DFT results

| Crystal | Space group | Case | Theory | Remark | Result | measured |
|---|---|---|---|---|---|---|
| IrCo5Ni | I4mm, No. 107 | - | PBEsol+DMFT | - | largest lasting moment of a d shell in the paramagnet 0.921 μB; largest instantaneous moment of a d shell 1.656 μB; mass enhancement of the quasiparticles 2.182 | - |
| C2H2Cl4 | P21/c, No. 14 | at 0.5 gigapascals | r2SCAN+D3(BJ) | - | lattice constant a 8.681 Å; lattice constant b 10.36 Å; lattice constant c 12.11 Å; density 2.048 g/cm³; mean distance to the nearest neighbour 1.431 Å; shortest distance from C to its first shell of neighbours 1.088 Å | - |
| Li2AgAsSeS3 | Cm | -2.4% biaxial strain in the (100) plane | GGA-PBEsol | - | energy relative to the unstrained cell 5.163 meV/atom; mean in-plane stress, positive in tension -1.506 GPa | - |
| Ga3Al4BN8 | P3m1, No. 156 | - | HSE06 | - | computed smallest direct gap 4.164 eV | - |
| anti-La2O3-type trimagnesium dinitride | - | +3% biaxial (11-20) strain at constant perpendicular cell length | HSE06 | - | computed smallest direct gap 2.414 eV; hole mass (harmonic mean over directions) 0.432 m_e; energy relative to the unstrained cell 16.17 meV/atom; mean in-plane stress, positive in tension 7.120 GPa | unstrained Mg3N2 (Ia-3): band gap 2.8 eV |
| LuGe3 | Cmcm, No. 63 | - | HSE06 | - | energy of formation -0.40 eV per atom | - |
| NbMoSnC | P-3m1, No. 164 | - | GGA-PBEsol | without LO-TO splitting | top optical phonon 657 cm⁻¹ | - |
| zeta′-Au5Sn | - | +1.5% (0001) biaxial strain | PET-OMat-S (machine-learned potential) | - | energy relative to the unstrained cell 1.915 meV/atom; mean in-plane stress, positive in tension 1.029 GPa | - |
| Ga5NAs2Sb2 | R3m, No. 160 | - | GGA-PBEsol | - | volume 22.6 Å³ per atom | - |
| LiFePb2O6 | I4/m, No. 87 | - | LDA+U | - | net moment 0.21 μB per atom | - |
| ordered Mg0.5Zn0.5Se | R3m, No. 160 | +1.6% (10-10) biaxial strain | HSE06 | - | mean electron mass 0.16 electron masses | - |
| Li8Si | I4/mmm, No. 139 | - | OFR2 | - | volume 17.2 Å³ per atom | - |
| Ca2AgSbS4 | Imma | Imma order with 62% unlike pairs | revTPSS | doubtful: it includes the strain energy of another functional's geometry | energy relative to the P2/m order -13.94 meV/atom | - |
| HfSnPt2S8 | C2/m | C2/m order with 67% unlike pairs | r²SCAN | - | volume 21.7 Å³ per atom | - |
| Y2Cu2In | P4/mbm, No. 127 | under uniaxial strain of +2.4% in the [110] direction | SG4 | - | density of states within about 0.2 eV of the Fermi level 0.765 states/eV per atom; uniaxial stress, positive in tension 1.925 GPa | - |
| Cu2In2Te3S | C2, No. 5 | under uniaxial strain of +2.4% in the [001] direction | r²SCAN | - | volume 28.0 Å³ per atom | - |